## ordered Sn0.5Si0.5O2 (Pmn2_1), (100) surface, film 8.9 angstroms in thickness
PBEsol results
theoretical bandgap: 0.52 eV

## FeNiB2 (Pmn2_1), (010) surface, film 15.2 angstroms in thickness
PBE results
remark: doubtful
theoretical bandgap: 0.00 eV

## IrCo3 (Cmc2_1), (110) surface, film 13.1 angstroms in thickness
PBE results
theoretical bandgap: 0.00 eV

## InGaSSe (P3m1), sheet, 3-layer-thick film
HSE06@PBE results
theoretical bandgap: 1.58 eV

## InGaNSb (R3m), (11-20) surface, film 7.8 angstroms in thickness
PBEsol results
remark: doubtful: the gap is so narrow that the bands may be crossed or inverted
theoretical bandgap: 0.11 eV

## MoO3-II (P2_1/m), sheet, 1L
SCAN results
theoretical bandgap: 1.93 eV
experiment: bulk MoO3 (orthorhombic alpha-MoO3, Pnma): band gap 3.2 eV

## AuCuSn2 (Pnnm), (001) surface, film 4.3 angstroms in thickness
PBEsol results
theoretical bandgap: 0.00 eV

## RuAl (P2_13), (001) surface, film 4.8 angstroms in thickness
optB88-vdW results
theoretical bandgap: 0.00 eV
experiment: bulk RuAl (Pm-3m): band gap 0 eV (metallic, no gap)

## Rb2CrF6 (Fm-3m)
PBE+U results
theoretical bandgap: 0.00 eV

## ScAlO3 (R3c), (11-20) surface, 5.0 Å film
LDA results
theoretical bandgap: 4.01 eV

## GaAl3PAs3 (R3m)
HSE06 results
theoretical bandgap: 2.00 eV

## ordered Ga0.5Al0.5Te (P3m1)
MS2 results
theoretical bandgap: 0.96 eV

## ordered In0.5Ga0.5P (Pmn2_1)
PBE results
theoretical bandgap: 1.04 eV
experiment: In0.5Ga0.5P (alloy, F-43m): band gap 1.9 eV (298 K, direct, random alloy (disordered Ga/In))

## Pd5PtGe3 (Amm2)
PBEsol results
theoretical bandgap: 0.00 eV

## Na2CdSnS4 (I-42m), (001) surface, film 6.6 angstroms in thickness
PBEsol results
theoretical bandgap: 0.66 eV

## Sn2SeO3 (R-3m)
r2SCAN results
theoretical bandgap: 2.10 eV

## ordered Hf0.5Zr0.5O2 (Pmmn), (010) surface, film 7.2 angstroms in thickness
HSE03 results
theoretical bandgap: 4.90 eV

## Ta2WSi6 (C222), (001) surface, film 19.7 angstroms in thickness
PBEsol results
theoretical bandgap: 0.00 eV

## BaAgO2, (001) film, about 9 Å thick (on the ordered crystal's own axes), with Mg for the outermost Ba
HSEsol results
theoretical bandgap: 1.89 eV

## V2Cl (C222), (001) surface, film 23.0 angstroms in thickness
r²SCAN+rVV10 results
theoretical bandgap: 0.00 eV

## CoNiBr4 (P2/m)
rev-vdW-DF2 results
theoretical bandgap: 0.00 eV

## 1T-HfS2, sheet, 5-layer-thick film
rev-vdW-DF2 results
theoretical bandgap: 1.05 eV
experiment: bulk HfS2 (P-3m1): band gap 2.02 eV (300 K, transmittance and thermoreflectance)

## cubic SrF2 (Fm-3m), (110) surface, film 6.1 angstroms in thickness
HSE06@PBE results
theoretical bandgap: 7.23 eV

## InAlPSb (R3m), (11-20) surface, film 8.4 angstroms in thickness
PBEsol results
theoretical bandgap: 0.92 eV

## ordered Sn0.5Ge0.5 (Pmm2), (100) surface, 6.6 Å film with H-terminated surfaces
PBE results
theoretical bandgap: 0.82 eV

## Ta2W (P4/mmm), (110) surface, 6.9 Å film
r²SCAN+rVV10 results
theoretical bandgap: 0.00 eV

## Pd2PtCo3O6 (C2/m), (100) surface, film 6.3 angstroms in thickness
optB88-vdW results
theoretical bandgap: 0.00 eV

## ordered Ga0.25Al0.75N (P-43m)
HSE06 results
theoretical bandgap: 4.64 eV
experiment: Ga0.25Al0.75N (alloy, wurtzite, P63mc): band gap 5.25 eV (film, 300 K, deep-UV photoluminescence)

## HfGeO4 (Cmmm), (100) surface, film 6.5 angstroms in thickness
HSE06@PBE results
theoretical bandgap: 3.41 eV

## rock-salt SrSe (Fm-3m), (110) surface, 11.0 Å film
PBEsol results
theoretical bandgap: 1.65 eV
experiment: bulk SrSe (NaCl type, Fm-3m): band gap 3.81 eV (single crystal, 2 K, indirect, X conduction band to Gamma valence band)

## InI (Cmcm), sheet, 3-layer-thick film
r²SCAN+rVV10 results
theoretical bandgap: 1.75 eV

## W2Mo2S5Se3 (Cm), sheet, 2-layer-thick film
HSE06@PBE results
theoretical bandgap: 1.48 eV